crystal  space group  system  method  remark  calculated VBM–CBM gap [eV]  expt.
Be3Pb3S2Se4  Cm, No. 8  [010] axis strained uniaxially by +0.75%  HSE06 hybrid DFT  -  1.63  -
C12H28NiP2Se4  P2_1/c, No. 14  under 1.5 GPa pressure  rVV10  -  0.87  -
HgPb4SSe4  I4/m  -  HSE06 hybrid DFT  -  0.58  -
Nb4CoPtAl6  P-3m1  -2.4% biaxial strain in the (0001) plane  LAK  -  0.00  -
GaScYN3  Imm2, No. 44  under 2.5 GPa pressure  LDA (VWN)  -  0.80  -
Sn2In3Pd4Sb  P3m1, No. 156  at the lattice parameters of Au4In3Sn2Sb  DFT (PBEsol)  -  0.00  -
RhNaRbF6  P312, No. 149  -  HISS  doubtful  3.62  -
SrHgGeSe4  Ama2  at 3 GPa  r2SCAN0  -  2.79  SrHgGeSe4 (Ama2) at ambient pressure: band gap = 2.42 eV (powder)
In4Cu3Ni5  P3m1, No. 156  under 4 GPa pressure  DFT (PBEsol)  -  0.00  -
Zn2AuTi  P4/mmm, No. 123  -  DFT (PBEsol)  -  0.00  -
Ni9GeSb2  P4/mmm, No. 123  [001] axis strained uniaxially by -2%  HSE06 hybrid DFT  -  0.00  -
ordered W0.5Mo0.5Te2  Amm2, No. 38  -  HSE06 hybrid DFT  -  1.38  -